| Formula | Space group | Functional | Result | experimental value |
|---|---|---|---|---|
| Sr$_{3}$MnTi$_{2}$O$_{9}$ | No. 164 | r²SCAN+U | wavenumber shift per unit pressure of the highest-lying mode 6.7 cm-1/GPa; mode Grüneisen parameter γ of the highest optical phonon 1.51; γ$_{min}$ for phonon modes with ω ≥ 50 cm-1 0.2; volumetric elastic modulus 188 GPa | - |
| MoAl$_{5}$ | No. 182 | r²SCAN | wavenumber shift per unit pressure of the highest-lying mode 4.4 cm-1/GPa; mode Grüneisen parameter γ of the highest optical phonon 1.39; γ$_{min}$ for phonon modes with ω ≥ 50 cm-1 1.1; volumetric elastic modulus 133 GPa | - |
| ZrFe$_{6}$Ge$_{6}$ | No. 191 | r²SCAN | wavenumber shift per unit pressure of the highest-lying mode 5.1 cm-1/GPa; mode Grüneisen parameter γ of the highest optical phonon 2.27; γ$_{min}$ for phonon modes with ω ≥ 50 cm-1 0.67; volumetric elastic modulus 143 GPa | - |
| B2 ScPt | - | r²SCAN | wavenumber shift per unit pressure of the highest-lying mode 3.3 cm-1/GPa; mode Grüneisen parameter γ of the highest optical phonon 3.10; γ$_{min}$ for phonon modes with ω ≥ 50 cm-1 3.1; volumetric elastic modulus 151 GPa | - |
| In$_{3}$AlN$_{4}$ | No. 8 | r²SCAN | wavenumber shift per unit pressure of the highest-lying mode 6.0 cm-1/GPa; mode Grüneisen parameter γ of the highest optical phonon 1.43; γ$_{min}$ for phonon modes with ω ≥ 50 cm-1 -1.0; volumetric elastic modulus 154 GPa | - |
| Sr$_{2}$CuO$_{3}$ | No. 71 | r²SCAN | wavenumber shift per unit pressure of the highest-lying mode 8.9 cm-1/GPa; mode Grüneisen parameter γ of the highest optical phonon 1.78; γ$_{min}$ for phonon modes with ω ≥ 50 cm-1 0.97; volumetric elastic modulus 106 GPa | - |
| TiCuGe | No. 62 | r²SCAN | wavenumber shift per unit pressure of the highest-lying mode 4.0 cm-1/GPa; mode Grüneisen parameter γ of the highest optical phonon 2.03; γ$_{min}$ for phonon modes with ω ≥ 50 cm-1 1.1; volumetric elastic modulus 147 GPa | - |
| thiospinel CuRh$_{2}$S$_{4}$ | - | r²SCAN | wavenumber shift per unit pressure of the highest-lying mode 5.6 cm-1/GPa; mode Grüneisen parameter γ of the highest optical phonon 1.71; γ$_{min}$ for phonon modes with ω ≥ 50 cm-1 0.0; volumetric elastic modulus 120 GPa | - |
| Zr$_{4}$CuP | No. 124 | r²SCAN | wavenumber shift per unit pressure of the highest-lying mode 4.1 cm-1/GPa; mode Grüneisen parameter γ of the highest optical phonon 1.63; γ$_{min}$ for phonon modes with ω ≥ 50 cm-1 0.2; volumetric elastic modulus 126 GPa | - |
| Pb3O4 | P42/mbc | r²SCAN | wavenumber shift per unit pressure of the highest-lying mode 6.7 cm-1/GPa; mode Grüneisen parameter γ of the highest optical phonon 0.55; γ$_{min}$ for phonon modes with ω ≥ 50 cm-1 -2.4; volumetric elastic modulus 46 GPa | - |
| CoB | No. 62 | r²SCAN | wavenumber shift per unit pressure of the highest-lying mode 3.1 cm-1/GPa; mode Grüneisen parameter γ of the highest optical phonon 1.35; γ$_{min}$ for phonon modes with ω ≥ 50 cm-1 1.06; volumetric elastic modulus 324 GPa | - |
| alpha-Zn2V2O7 | C2/c | r²SCAN | wavenumber shift per unit pressure of the highest-lying mode 3.1 cm-1/GPa; mode Grüneisen parameter γ of the highest optical phonon 0.16; volumetric elastic modulus 52 GPa | bulk modulus 58 GPa (powder, synchrotron XRD under pressure) |
| BaYCuFeO$_{5}$ | No. 99 | r²SCAN+U | wavenumber shift per unit pressure of the highest-lying mode 4.2 cm-1/GPa; mode Grüneisen parameter γ of the highest optical phonon 0.71; volumetric elastic modulus 105 GPa | - |
| Co$_{2}$AlSi$_{2}$ | No. 164 | r²SCAN | wavenumber shift per unit pressure of the highest-lying mode 3.7 cm-1/GPa; mode Grüneisen parameter γ of the highest optical phonon 1.62; γ$_{min}$ for phonon modes with ω ≥ 50 cm-1 1.32; volumetric elastic modulus 195 GPa | - |
| ScGe | Cmcm | r²SCAN | wavenumber shift per unit pressure of the highest-lying mode 4.4 cm-1/GPa; mode Grüneisen parameter γ of the highest optical phonon 1.59; γ$_{min}$ for phonon modes with ω ≥ 50 cm-1 1.29; volumetric elastic modulus 97 GPa | - |
| Hf$_{5}$Al$_{2}$C$_{3}$ | No. 166 | r²SCAN | wavenumber shift per unit pressure of the highest-lying mode 3.9 cm-1/GPa; mode Grüneisen parameter γ of the highest optical phonon 0.96; γ$_{min}$ for phonon modes with ω ≥ 50 cm-1 0.87; volumetric elastic modulus 155 GPa | - |
| CaTiF$_{6}$ | No. 225 | r²SCAN | wavenumber shift per unit pressure of the highest-lying mode 11.4 cm-1/GPa; mode Grüneisen parameter γ of the highest optical phonon 1.11; γ$_{min}$ for phonon modes with ω ≥ 50 cm-1 -1.8; volumetric elastic modulus 64 GPa | bulk modulus 29 GPa (powder, 295 K, high-pressure X-ray diffraction) |
| Cu$_{2}$GeSeS$_{2}$ | No. 44 | r²SCAN | wavenumber shift per unit pressure of the highest-lying mode 6.7 cm-1/GPa; mode Grüneisen parameter γ of the highest optical phonon 1.33; γ$_{min}$ for phonon modes with ω ≥ 50 cm-1 -0.8; volumetric elastic modulus 77 GPa | - |
| La$_{2}$Ni$_{2}$O$_{5}$ | No. 15 | r²SCAN+U | wavenumber shift per unit pressure of the highest-lying mode 7.6 cm-1/GPa; mode Grüneisen parameter γ of the highest optical phonon 1.49; γ$_{min}$ for phonon modes with ω ≥ 50 cm-1 -1.8; volumetric elastic modulus 132 GPa | - |
| Ta$_{8}$W | No. 139 | r²SCAN | wavenumber shift per unit pressure of the highest-lying mode 1.3 cm-1/GPa; mode Grüneisen parameter γ of the highest optical phonon 1.70; γ$_{min}$ for phonon modes with ω ≥ 50 cm-1 0.9; volumetric elastic modulus 210 GPa | - |
| MgSe2O5 | Pbcn | r²SCAN | wavenumber shift per unit pressure of the highest-lying mode 2.9 cm-1/GPa; mode Grüneisen parameter γ of the highest optical phonon 0.20; γ$_{min}$ for phonon modes with ω ≥ 50 cm-1 -0.8; volumetric elastic modulus 63 GPa | - |
| CrO$_{2}$F$_{2}$ | No. 14 | r²SCAN+rVV10 | wavenumber shift per unit pressure of the highest-lying mode 0.6 cm-1/GPa; mode Grüneisen parameter γ of the highest optical phonon 0.01; γ$_{min}$ for phonon modes with ω ≥ 50 cm-1 -0.24; volumetric elastic modulus 19 GPa | - |
| sperrylite (PtAs$_{2}$) | - | r²SCAN | wavenumber shift per unit pressure of the highest-lying mode 2.4 cm-1/GPa; mode Grüneisen parameter γ of the highest optical phonon 1.26; γ$_{min}$ for phonon modes with ω ≥ 50 cm-1 0.8; volumetric elastic modulus 153 GPa | bulk modulus 224 GPa (cubic pyrite, powder, synchrotron X-ray diffraction in diamond anvil cell) |
| Ni15Ti4O24 | P-3m1 | r²SCAN+U | wavenumber shift per unit pressure of the highest-lying mode 4.4 cm-1/GPa; mode Grüneisen parameter γ of the highest optical phonon 1.08; γ$_{min}$ for phonon modes with ω ≥ 50 cm-1 0.09; volumetric elastic modulus 194 GPa | - |